Simulation summary

1. trigonal ZrTi5N6 (No. 164), neutral v(N) center (site 1 of 3), 48-atom supercell, referenced to the pure elements: PET-OMAD-S (machine-learned potential) defect formation enthalpy ΔHf 2.98 eV
2. Ru4Al3Ge (Im-3m): GGA-PBE electronic density of states near the Fermi level (within about 0.4 eV) 0.602 states/eV per atom, G_VRH 106.9 GPa, Hill Young's modulus EH 274.4 GPa, highest phonon frequency at q = 0 for the cell used in the calculation 340.2 1/cm, ΔH_mix relative to RuGe (Pm-3m) and RuAl (Pm-3m) -34.18 meV/atom, VRH Poisson's ratio 0.284
3. orthorhombic Ru2NbVO8 (No. 71): SevenNet-0 (machine-learned potential) K0 192 GPa
4. tetragonal RbNaHI (No. 99): HSE06@PBE computed energy band gap 4.27 eV
5. orthorhombic VW2 (No. 69), (001)-oriented surface, film thickness 19.5 Å: MACE-MPA-0 (machine-learned potential) E_surf 3.35 J/m2
6. BN, (110)-oriented slab, thickness ~9 Å, Ga replacing the outermost B atoms: GGA-PBE work function φ 3.11 eV
7. rhombohedral Zn2STe (No. 160), (11-20)-oriented surface, film thickness 4.0 Å: PBE0@PBE computed lowest direct bandgap 4.359 eV
8. orthorhombic NbWMoReS8 (No. 25): PET-MAD-S 1.6 (machine-learned potential) (remark: doubtful: it includes the strain energy of another functional's geometry) ΔH_mix relative to W2MoReS8 (Pmm2) and Nb2MoReS8 (Pmm2) -7.822 meV/atom
9. tetragonal Ge3C (No. 115): GFN1-xTB (tight binding) electronic density of states near the Fermi level (within about 0.4 eV) 0.084 states/eV per atom
10. wurtzite AlN (No. 186), (11-20)-oriented surface, film thickness 9.3 Å: HSE VBM depth below vacuum 6.70 eV; vs lab value: AlN (P63mc): ionisation energy 9.5 eV (air-exposed epitaxial film, unchanged after sputter and anneal, synchrotron ARUPS)
11. monoclinic SnPtS2Se2 (No. 6): GGA-PBEsol computed energy band gap 0.17 eV
12. Ti3CN2 (P-3m1): GGA-PBE (remark: without LO-TO splitting) highest optical phonon frequency at Γ 643 1/cm
13. trigonal Pt2Ni (No. 164), (0001)-oriented surface, film thickness 6.5 Å: GGA-PBEsol spin polarization around the Fermi energy -72.74 %, largest single-site spin moment (m_max) 1.040 μ_B
14. CsI (Fm-3m): r²SCAN (remark: doubtful: it includes the strain energy of another functional's geometry) formation enthalpy -1.89 eV/atom; vs lab value: CsI (Pm-3m): formation enthalpy -346.6 kJ/mol (298.15 K, evaluated thermochemical data)
15. rock-salt KF, (001)-oriented surface, film thickness 8.1 Å: GGA-PBE electron affinity (EA) 0.86 eV
16. monoclinic AlCl3 (No. 12), 2D sheet, 2-layer slab: PBE+D3(BJ) electron affinity (EA) 2.46 eV
17. rock-salt TaC, P(C) center, site fraction 1/16: GGA-PBE electronic density of states near the Fermi level (within about 0.4 eV) 0.299 states/eV per atom
18. filled skutterudite LaOs4P12 (Im-3), Te substituting for P, 1 in 24: GGA-PBE (remark: doubtful) electronic density of states near the Fermi level (within about 0.4 eV) 0.130 states/eV per atom
19. Li2Ga2S3O (Pc): GGA-PBEsol atomic volume 17.2 A^3/atom
20. tetragonal PdAu (No. 129), (100)-oriented surface, film thickness 4.3 Å: GGA-PBE E_surf 1.28 J/m2
21. rhombohedral GaAlN2 (No. 160), (11-20)-oriented surface, film thickness 9.4 Å: GGA-PBEsol VBM depth below vacuum 5.74 eV
22. rutile-type SiO2, neutral v(O) center, 24-atom host supercell, Si-rich regime: DFT-LDA (remark: doubtful: it includes the strain energy of another functional's geometry) defect formation enthalpy ΔHf 2.39 eV
23. Au2PbP2 (Cmcm), neutral P-on-Au antisite (3-fold site), 30-atom cell, from the pure elements: GGA-PBEsol defect formation enthalpy ΔHf 0.98 eV
24. monoclinic Ge4SSeTe2 (No. 6), 2D sheet, layer count 1: rev-vdW-DF2 (remark: doubtful) electron effective mass m* 0.40 m0
25. InCl (Cmcm), (100) surface, 6.4 Å film: r²SCAN computed energy band gap 2.07 eV
26. In2AlSb3 (P3m1), (11-20) surface, 6.8 Å film: GGA-PBE electron affinity (EA) 4.40 eV
27. CSi3 (R-3m), N substituting for C, 1 in 8: r²SCAN length of lattice vector a 3.422 Å, c lattice constant 34.96 Å, mean distance between the dopant and its 4 nearest neighbours 2.049 Å, relative change in volume per atom 0.533 %
28. tetragonal RhTaO4 (No. 109), (110)-oriented surface, film thickness 7.1 Å: HSE06@PBE electron affinity (EA) 5.50 eV
29. monoclinic Ge2BiSbS5 (No. 8): GGA-PBEsol formation enthalpy -0.29 eV/atom
30. rhombohedral MgAl (No. 166): GGA-PBE length of lattice vector a 3.059 Å, c lattice constant 14.45 Å, ρ 2.182 g/cc, nearest-neighbor distance averaged over all atoms 2.986 Å, shortest interatomic contact 2.986 Å
31. HgZnSSe (P3m1), (11-20) surface, 4.0 Å film: r2SCAN+D4 VBM depth below vacuum 6.05 eV
32. rock-salt CrN, (110)-oriented surface, film thickness 7.2 Å: GGA-PBE (remark: not the ground state; doubtful: it includes the strain energy of another functional's geometry) E_surf 1.26 J/m2